Sn₂CaSrTe₄ (space group P2/m, No. 10) by r²SCAN+rVV10 → gap slope with pressure -21.7 meV/GPa, calculated gap slope with log volume 0.91 eV, calculated least direct gap slope with log volume 0.91 eV, hydrostatic bulk modulus 41.9 GPa
TiIn₃Mg₂S₈ (space group R3̄m, No. 166) by r2SCAN → gap slope with pressure -2.3 meV/GPa, calculated gap slope with log volume 0.17 eV, calculated least direct gap slope with log volume -0.02 eV, log moment slope with log volume 0.22, hydrostatic bulk modulus 74.8 GPa
palmierite-type Ba₃P₂O₈ by r2SCAN → gap slope with pressure 47.5 meV/GPa, calculated gap slope with log volume -3.81 eV, calculated least direct gap slope with log volume -3.95 eV, hydrostatic bulk modulus 80.3 GPa
Ta₂Mn₂O₇ (space group C2/m, No. 12) by r²SCAN+U → gap slope with pressure -60.1 meV/GPa, calculated gap slope with log volume 5.54 eV, calculated least direct gap slope with log volume 3.87 eV, log moment slope with log volume 0.04, hydrostatic bulk modulus 92.2 GPa
VCuAg₂Te₄ (space group P4̄2m, No. 111) by r²SCAN+rVV10 → gap slope with pressure -12.0 meV/GPa, calculated gap slope with log volume 0.31 eV, hydrostatic bulk modulus 26.0 GPa
CuLaSe₂ (space group P2₁/c, No. 14) by r2SCAN → gap slope with pressure -1.4 meV/GPa, calculated gap slope with log volume 0.09 eV, calculated least direct gap slope with log volume 0.09 eV, hydrostatic bulk modulus 62.3 GPa
C₆H₈N₂O₂ (space group P2₁/c, No. 14) by r²SCAN+rVV10 → gap slope with pressure -79.3 meV/GPa, calculated gap slope with log volume 1.23 eV, calculated least direct gap slope with log volume 1.01 eV, hydrostatic bulk modulus 15.5 GPa
Nb₂NdCsO₇ (space group P4/mmm, No. 123) by r2SCAN (remark: 4f levels left out) → gap slope with pressure 7.8 meV/GPa, calculated gap slope with log volume -0.61 eV, calculated least direct gap slope with log volume -0.13 eV, hydrostatic bulk modulus 77.2 GPa
RhCsF₄ (space group P1̄, No. 2) by r2SCAN → gap slope with pressure 16.5 meV/GPa, calculated gap slope with log volume -0.33 eV, calculated least direct gap slope with log volume -0.33 eV, hydrostatic bulk modulus 20.1 GPa
CoAg₂F₆ (space group P2₁/c, No. 14) by r²SCAN+U → gap slope with pressure -29.0 meV/GPa, calculated gap slope with log volume 0.82 eV, calculated least direct gap slope with log volume 0.59 eV, log moment slope with log volume -0.05, hydrostatic bulk modulus 28.5 GPa
FeSn₂B₂O₆ (space group C2/m, No. 12) by r²SCAN+U+rVV10 → gap slope with pressure -191 meV/GPa, calculated gap slope with log volume 6.40 eV, calculated least direct gap slope with log volume 6.30 eV, log moment slope with log volume 0.01, hydrostatic bulk modulus 33.5 GPa
KVO₆HP (space group Pbca, No. 61) by r2SCAN → gap slope with pressure 11.4 meV/GPa, calculated gap slope with log volume -0.32 eV, calculated least direct gap slope with log volume -0.32 eV, hydrostatic bulk modulus 28.4 GPa
SnCs₂F₄ (space group Cmcm, No. 63) by r2SCAN → gap slope with pressure -382 meV/GPa, calculated gap slope with log volume 4.35 eV, calculated least direct gap slope with log volume 4.03 eV, hydrostatic bulk modulus 11.4 GPa
Na₂LuMoO₈P (space group Ibca, No. 73) by r2SCAN → gap slope with pressure 13.5 meV/GPa, calculated gap slope with log volume -0.89 eV, calculated least direct gap slope with log volume -0.89 eV, hydrostatic bulk modulus 65.6 GPa
C₂₇H₃₄N₆RuSi₃ (space group R3, No. 146) by r²SCAN+rVV10 → gap slope with pressure -57.1 meV/GPa, calculated gap slope with log volume 0.53 eV, calculated least direct gap slope with log volume 0.49 eV, hydrostatic bulk modulus 9.2 GPa
C₇H₁₃ClOPdS (space group P1̄, No. 2) by r²SCAN+rVV10 → gap slope with pressure -51.0 meV/GPa, calculated gap slope with log volume 0.71 eV, calculated least direct gap slope with log volume 0.75 eV, hydrostatic bulk modulus 13.9 GPa
RuGaBiO₆ (space group P4₂nm, No. 102) by r2SCAN → gap slope with pressure 20.9 meV/GPa, calculated gap slope with log volume -3.62 eV, log moment slope with log volume 0.76, hydrostatic bulk modulus 173 GPa
IrP₂ (space group P2₁/c, No. 14) by r2SCAN → gap slope with pressure 10.4 meV/GPa, calculated gap slope with log volume -2.17 eV, calculated least direct gap slope with log volume -2.28 eV, hydrostatic bulk modulus 207 GPa
Tl6SeS2 (space group P31m) by r²SCAN+rVV10 → gap slope with pressure -11.9 meV/GPa, calculated gap slope with log volume 0.27 eV, calculated least direct gap slope with log volume 0.96 eV, hydrostatic bulk modulus 22.5 GPa
β-Zn3(PO4)2 (space group P21/c) by r2SCAN → gap slope with pressure 28.4 meV/GPa, calculated gap slope with log volume -2.35 eV, calculated least direct gap slope with log volume -1.66 eV, hydrostatic bulk modulus 82.6 GPa
Ba8Al10O5(BO3)12 (space group P-1) by r2SCAN → gap slope with pressure 47.9 meV/GPa, calculated gap slope with log volume -3.46 eV, calculated least direct gap slope with log volume -3.44 eV, hydrostatic bulk modulus 72.4 GPa
Na5MnS4 (space group Pmmn) by r2SCAN → gap slope with pressure 28.2 meV/GPa, calculated gap slope with log volume -0.84 eV, calculated least direct gap slope with log volume -0.84 eV, log moment slope with log volume 0.17, hydrostatic bulk modulus 29.9 GPa
Ga₂O₃ (space group R3̄, No. 148) by r2SCAN → gap slope with pressure 49.9 meV/GPa, calculated gap slope with log volume -9.25 eV, calculated least direct gap slope with log volume -9.41 eV, hydrostatic bulk modulus 185 GPa [expt.: Ga2O3 (β, C2/m): bulk modulus 185 GPa (Voigt average from measured single-crystal stiffnesses)]
Cs₅GeP₃ (space group Pnma, No. 62) by r²SCAN+rVV10 → gap slope with pressure 12.4 meV/GPa, calculated gap slope with log volume -0.23 eV, calculated least direct gap slope with log volume -0.28 eV, hydrostatic bulk modulus 18.4 GPa
MoTaO₄ (space group I4₁md, No. 109) by r²SCAN+U → gap slope with pressure -14.7 meV/GPa, calculated gap slope with log volume 3.45 eV, calculated least direct gap slope with log volume 0.97 eV, log moment slope with log volume 0.10, hydrostatic bulk modulus 234 GPa
C₁₂H₁₄FeN₄O₆ (space group P1̄, No. 2) by r²SCAN+rVV10 → gap slope with pressure -47.9 meV/GPa, calculated gap slope with log volume 0.67 eV, calculated least direct gap slope with log volume 0.65 eV, log moment slope with log volume -0.01, hydrostatic bulk modulus 14.0 GPa
Cs2RbGaO3 (space group C2/m) by r2SCAN → gap slope with pressure 149 meV/GPa, calculated gap slope with log volume -5.01 eV, calculated least direct gap slope with log volume -5.01 eV, hydrostatic bulk modulus 33.5 GPa
AlNaRb₂Cl₆ (space group Fm3̄m, No. 225) by r²SCAN+rVV10 → gap slope with pressure 101 meV/GPa, calculated gap slope with log volume -2.89 eV, calculated least direct gap slope with log volume -2.89 eV, hydrostatic bulk modulus 28.6 GPa
C₁₀H₁₄N₂NiO₆ (space group P2₁, No. 4) by r²SCAN+rVV10 → gap slope with pressure -103 meV/GPa, calculated gap slope with log volume 2.08 eV, calculated least direct gap slope with log volume 2.08 eV, log moment slope with log volume 0.00, hydrostatic bulk modulus 20.3 GPa
V2P3O10 (space group P21/m) by r²SCAN+U → gap slope with pressure 9.1 meV/GPa, calculated gap slope with log volume -1.10 eV, calculated least direct gap slope with log volume -1.04 eV, log moment slope with log volume 0.08, hydrostatic bulk modulus 121 GPa
TiBi₂O₅ (space group Cmc2₁, No. 36) by r2SCAN → gap slope with pressure 30.0 meV/GPa, calculated gap slope with log volume -1.17 eV, calculated least direct gap slope with log volume -1.17 eV, hydrostatic bulk modulus 39.0 GPa
Ti₂O₃ (space group Immm, No. 71) by r²SCAN+U → gap slope with pressure -23.1 meV/GPa, calculated gap slope with log volume 4.23 eV, calculated least direct gap slope with log volume 3.97 eV, log moment slope with log volume 0.68, hydrostatic bulk modulus 183 GPa [expt.: Ti2O3 (R-3c): bulk modulus 206 GPa (powder, synchrotron X-ray diffraction in a diamond anvil cell)]